Simulation summary

r²SCAN gives monoclinic Ru3Ni2Al5 in #10 (+1.5% biaxial strain in the (001) plane) a volume of 12.9 Å³/atom. GFN1-xTB (tight binding) gives trigonal SiC in #156 a volume of 11.3 Å³/atom. Measurements on SiC (R3m) find a volume of 10.33 Å³/atom (diffraction). TASK gives trigonal Ca2SeF2 in #164 a mean electron effective mass of 0.82 m_e. rMS-RPBEl predicts that LaIrCoSi2 in I-4m2 has a volume of 16.7 Å³/atom. GGA-PBEsol gives orthorhombic InAl2Sb3 in #44 a formation energy of -0.10 eV/atom. HSE06+D3(BJ) gives triclinic C16H11IO in #1 a theoretical smallest direct gap of 2.914 eV and a hole mass (harmonic mean over directions) of 2.499 m_e. BEEF-vdW predicts that tetragonal InGa2Se4 in #111 (+1.2% biaxial strain in the (100) plane) has a density of states within about 0.2 eV of the Fermi level of 0.350 states/eV per atom, an energy relative to the unstrained cell of 0.267 meV/atom and a mean in-plane stress, positive in tension of 0.070 GPa. GGA-PBEsol predicts that A15 Nb3Sn in Pm-3n (+2.4% uniaxial strain along [001]) has a volume of 18.3 Å³/atom. When unstrained Nb3Sn (Pm-3n) is measured, the volume is 18.49 Å³/atom (diffraction). rev-vdW-DF2 predicts that monoclinic KHSe in #11 (remark: doubtful: it relaxed to a cell whose proportions differ from the given one's by over 8%) has a volume of 25.0 Å³/atom. BEEF-vdW predicts that tetragonal Li4IrO4 in #87 (remark: not the ground state) has a volume of 10.8 Å³/atom. LAK predicts that rhombohedral B5P2AsSb2 in #160 (R3m order with 12% unlike pairs) (remark: doubtful: it includes the strain energy of another functional's geometry) has an energy relative to the R3m order with 25% unlike pairs of 0.112 meV/atom. GGA-PBEsol predicts that orthorhombic LaF3 in #59 has a volume of 12.9 Å³/atom. Experiment gives LaF3 (P-3c1) a volume of 13.74 Å³/atom (diffraction). SevenNet-0 (machine-learned potential) predicts that orthorhombic Sc2VPO8 in #38 has a shear modulus (Hill average) of 44.60 GPa, a Young's modulus (Hill average) of 112.3 GPa, a Poisson's ratio (Hill average) of 0.259, a longitudinal speed of sound in a polycrystal of 6.511 km/s, a transverse speed of sound in a polycrystal of 3.712 km/s and an elastic Debye temperature of 524.8 K. HSE gives monoclinic Cu3AgGa2Al2Te8 in #5 (+1.6% biaxial strain in the (001) plane, other dimensions held) a theoretical smallest direct gap of 0.868 eV, an energy relative to the unstrained cell of 7.573 meV/atom and a mean in-plane stress, positive in tension of 1.676 GPa. PET-OMat-S (machine-learned potential) predicts that orthorhombic Pb4Ge3Sn in #35 (+3% biaxial strain in the (100) plane) (remark: doubtful: it relaxed to a cell whose proportions differ from the given one's by over 8%) has a volume of 35.5 Å³/atom. SOGGA gives TaB in Cmcm (-0.5% biaxial strain in the (001) plane) a volume of 11.0 Å³/atom. Measurements on unstrained TaB (Cmcm) find a volume of 11.21 Å³/atom (diffraction).